Simulation summary

We ran DFT-PBEsol on the neutral $\mathrm{V_{F}}$ defect in HfZrN$_{2}$F$_{2}$ (P$\bar{4}$m2) (24-atom host supercell) and found that its average outward relaxation of the first-neighbor shell around the defect is -0.037 Å and its max. displacement of host atoms is 0.065 Å.
We ran LDA+U on Cd$_{2}$ZnTe$_{3}$(100) (I$\bar{4}$m2) (9.0 Å slab) (remark: doubtful: it includes the strain energy of another functional's geometry) and found that its surface energy per unit area is 0.37 J/m^2.
We ran DFT (LDA) on a two-dimensional (2D) nanosheet of brucite MgH$_{2}$O$_{2}$ (P$\bar{3}$m1) (3-layer slab) and found that its EA is 1.15 eV.
When Sc2InGa3N6 (Pm) is calculated with DFT-PBEsol, the unit-cell parameter a is 5.365 Å, the lattice constant b is 3.113 Å and the c is 7.590 Å.
We ran WC on aluminum sulfide (R$\bar{3}$c) and found that its polycrystalline shear modulus in the Voigt-Reuss-Hill approximation is 56.82 GPa, its VRH-averaged elastic modulus E is 143.6 GPa, its stiffness matrix element C11 is 181.7 GPa, its stiffness matrix element C12 is 67.45 GPa, its stiffness matrix element C13 is 58.15 GPa and its stiffness matrix element C33 is 181.7 GPa.
We ran DFT (LDA) on LaB$_{5}$C(110) (P4mm) (5.9 Å slab) and found that its VBM depth below vacuum is 5.08 eV.
We ran SevenNet-0 (machine-learned potential) on Ni$_{2}$ZnGa(110) (P4/mmm) (6.1 Å slab) and found that its surface energy per unit area is 1.18 J/m^2.
We ran SevenNet-l3i5 (machine-learned potential) on CaCuP (P63/mmc) and found that its atomic volume is 18.6 Å³ per atom.
When Mg3ICl5 (P31m) is calculated with DFT (r2SCAN) (remark: doubtful: it includes the strain energy of another functional's geometry), the E$_{mix}$ (ref. MgI$_{2}$ and MgCl$_{2}$, both P$\bar{3}$m1) is 18.61 meV/atom.
When InGaO$_{3}$ (R32) is calculated with DFT-PBE, the formation enthalpy is -1.62 eV/atom.
As measured, TiO2 (anatase, I41/amd) has an electron affinity of 4.1 eV (conduction band minimum relative to vacuum). We ran DFT-PBEsol on the (110) surface of anatase TiO2 (I41/amd) (4.0 Å film) and found that its EA is 4.14 eV.
When Bi$_{2}$FeAlO$_{6}$ (R3) is calculated with LDA+U (remark: not the ground state), the maximum site-projected spin moment is 4.100 μB.
When a two-dimensional (2D) nanosheet of WSSe (P$\bar{3}$m1) (layer number N = 1) is calculated with DFT (LDA), the formation enthalpy is -0.78 eV/atom.
We ran r2SCAN+D3(BJ) on Ca$_{2}$PI(11$\bar{2}$0) (R$\bar{3}$m) (17.2 Å slab) and found that its EA is 2.24 eV.
Experimentally, GaP (sphalerite, F-43m) has a formation enthalpy of -24.4 kcal/mol (298 K, dissociation pressure). When wurtzite gallium phosphide (P6$_{3}$mc) is calculated with PBE+D3(BJ) (remark: doubtful: it includes the strain energy of another functional's geometry), the formation enthalpy is -0.43 eV/atom.
When BiSbS$_{3}$ (Pnma) is calculated with PBE+D3(BJ), the formation enthalpy is -0.44 eV/atom.
When the (10-10) surface of MoN (P63/mmc) (4.9 Å film) is calculated with DFT (r2SCAN), the density of electronic states g(E) within roughly 0.2 eV on either side of the Fermi level is 0.445 states/eV per atom.
Experimentally, MoS2 (2H monolayer, P63/mmc) has an ionisation energy of 6.02 eV (monolayer, UPS). We ran vdW-DF2 on a two-dimensional (2D) nanosheet of rhombohedral molybdenum disulfide (4-layer slab) (remark: doubtful) and found that its VBM depth below vacuum is 5.69 eV.
We ran RPBE on a (10-10) film of Al (about 7 Å thick, with Ni for the outermost Al) and found that its work function is 4.10 eV.
We ran DFT-PBEsol on CsRbMg$_{2}$Br$_{3}$I$_{3}$ (P$\bar{6}$m2) (remark: doubtful: the cell and its end members may not have kept one structure) and found that its E$_{mix}$ (ref. Cs$_{2}$Mg$_{2}$Br$_{3}$I$_{3}$ and Rb$_{2}$Mg$_{2}$Br$_{3}$I$_{3}$, both P$\bar{6}$m2) is 0.973 meV/atom.
When alpha-zirconium monosilicide(100) (10.4 Å slab) is calculated with DFT-PBEsol, the density of electronic states g(E) within roughly 0.2 eV on either side of the Fermi level is 0.542 states/eV per atom.
We ran SCAN on NaLaTe$_{2}$(10$\bar{1}$0) (R$\bar{3}$m) (7.9 Å slab) (remark: doubtful: it includes the strain energy of another functional's geometry) and found that its surface energy per unit area is 0.69 J/m^2.
When a two-dimensional (2D) nanosheet of WMoSe$_{4}$ is calculated with DFT-PBEsol, the EA is 3.69 eV.
When the $\mathrm{Ga_{Si}}$ defect (site 3 of 3) in GeSi$_{3}$C$_{6}$ (Cm) (16.7% Ga-doped) is calculated with DFT (r2SCAN), the density of electronic states g(E) within roughly 0.4 eV on either side of the Fermi level is 0.076 states/eV per atom.
We ran DFT (LDA) on the neutral $\mathrm{V_{Cl}}$ defect in cesium hexachlorostannate (Fm$\bar{3}$m) (relative to the pure elements, supercell of 36 atoms) and found that its defect formation enthalpy ΔH$_{f}$ is 2.52 eV.
We ran DFT (LDA) on the neutral $\mathrm{V_{Se}}$ defect (next to 3 Sb) in GeBiSbSe$_{4}$ (R3m) (28-atom host supercell) and found that its calculated max. energy gap near E$_{F}$ is 0.290 eV and its calculated E$_{gap}$ (HOMO-LUMO) is 0.290 eV.
When the $\mathrm{S_{As}}$ defect in Ga$_{4}$AsSb$_{3}$ (R3m) (1-in-4 replacement) is calculated with DFT-PBE, the density of electronic states g(E) within roughly 0.4 eV on either side of the Fermi level is 0.096 states/eV per atom.
We ran WC on rocksalt indium nitride(001) (11.6 Å slab) (remark: doubtful: it includes the strain energy of another functional's geometry) and found that its surface energy per unit area is 0.90 J/m^2.
We ran DFT (r2SCAN) on the $\mathrm{B_{C}}$ defect (site 2 of 2) in Si$_{2}$CGe (P3m1) (1-in-8 replacement) and found that its unit-cell parameter a is 3.467 Å, its c is 11.79 Å, its avg. dopant–NN distance (4 neighbors) is 2.055 Å and its change in average atomic volume is 0.483 %.
We ran DFT-PBE on the neutral $\mathrm{V_{Na}}$ defect in NaLiNb$_{2}$O$_{6}$ (R3) (40-atom host supercell) (remark: doubtful: the moment doesn't fit the electron count, so bands are partly filled on this k-mesh) and found that its net spin magnetization integrated over the cell is 0.867 μB and its maximum site-projected spin moment is 0.053 μB.
When the neutral $\mathrm{V_{Si}}$ defect (site 2 of 2) in GeSi$_{5}$N$_{8}$ (I$\bar{4}$) (28-atom host supercell) is calculated with DFT (LDA), the net spin magnetization integrated over the cell is 4 μB and the maximum site-projected spin moment is 0.398 μB.
We ran PET-OMat-S (machine-learned potential) on MgCdZn2Se2S2 (Cm) and found that its polycrystalline shear modulus in the Voigt-Reuss-Hill approximation is 21.93 GPa, its VRH-averaged elastic modulus E is 58.02 GPa, its highest Γ-point phonon frequency of the simulation cell is 335.8 cm-1 and its E$_{mix}$ (ref. MgCdZn$_{2}$Se$_{4}$ and MgCdZn$_{2}$S$_{4}$, both Cm) is -0.422 meV/atom.